{"compound": "MoCoRhAl3", "space_group": "#51", "system": "superlattice, 2/2 stacking", "method": "SevenNet-l3i5 (machine-learned potential)", "polycrystalline shear modulus in the Voigt-Reuss-Hill approximation [GPa]": 57.74, "polycrystalline Young's modulus (Hill) [GPa]": 156.9, "Poisson's ratio (Voigt–Reuss–Hill average)": 0.358, "speed of sound (longitudinal, polycrystalline) [km s⁻¹]": 6.131, "transverse wave speed cT in a polycrystalline solid [km s⁻¹]": 2.880, "Debye temperature from elastic constants [K]": 405.7}
{"compound": "SrCaNb2O6", "space_group": "#123", "system": "superlattice, 1/1 stacking", "method": "PBEsol+DMFT", "largest persistent d-electron local moment in the paramagnet [Bohr magnetons]": 0.165, "maximum instantaneous local moment of a d shell [Bohr magnetons]": 1.491, "m*/m_band": 1.211}
{"compound": "CdPbZr6", "space_group": "P4/nmm", "system": "2 + 2 superlattice", "method": "BLYP", "calculated Eg [eV]": 0.0}
{"compound": "niobium diarsenide", "space_group": "#12", "method": "LAK", "calculated Eg [eV]": 0.0, "expt.": "band gap = 0 eV (a metal, no gap)"}
{"compound": "KGdS2", "space_group": "#166", "method": "DFT (PBEsol)", "a-axis length [angstrom]": 4.040, "length of lattice vector c [angstrom]": 21.74, "ρ [g/cc]": 4.223, "average nearest-neighbor distance [angstrom]": 2.864, "S–neighbour distance averaged over the 3 closest atoms [angstrom]": 2.762, "expt.": "a = 4.075, c = 21.89 Å (α-NaFeO2 type, X-ray diffraction)"}
{"compound": "Mo2FeCoIr4", "space_group": "Pmmm", "system": "2 + 2 superlattice", "method": "rVV10", "calculated Eg [eV]": 0.0}
{"compound": "Mg2PdCu3", "space_group": "R-3m", "method": "DFT (PBEsol)", "cell volume per atom [Å3/atom]": 15}
{"compound": "Co4Fe", "space_group": "#166", "method": "DFT (PBEsol)", "cell volume per atom [Å3/atom]": 11}
{"compound": "CrRu2Ga2", "space_group": "#139", "method": "r2SCAN meta-GGA", "net magnetic moment μ [Bohr magnetons per atom]": 0.4}
{"compound": "MnCuCo4Sn2", "space_group": "#123", "system": "superlattice, 1/1 stacking", "method": "SevenNet-l3i5 (machine-learned potential)", "bulk modulus B [GPa]": 136}
{"compound": "Zr2HfGeO8", "space_group": "#82", "system": "superlattice, 1/1 stacking", "method": "DD-RSH-CAM", "median energy of optical transitions [eV]": 11.68}
{"compound": "AgCu2", "space_group": "#63", "method": "r2SCAN meta-GGA", "formation energy from the elements [eV atom⁻¹]": 0.1}
{"compound": "Os4Ga", "space_group": "I4/m", "method": "DFT-LDA", "calculated Eg [eV]": 0.0}
{"compound": "Cu3Ag3Sn2", "space_group": "#25", "system": "superlattice, 1/1 stacking", "method": "r²SCAN+D3(BJ)-ATM", "near-Fermi-level density of states (DOS, window half-width ≈ 0.4 eV) [states/eV per atom]": 0.257}
{"compound": "Ti2AlO", "space_group": "#194", "method": "r2SCAN meta-GGA", "cell volume per atom [Å3/atom]": 13}
{"compound": "CsRbCu2SSe", "space_group": "#38", "system": "superlattice, 1/1 stacking", "method": "HSE06 hybrid DFT", "Rb–neighbour distance averaged over the 9 closest atoms [angstrom]": 3.664}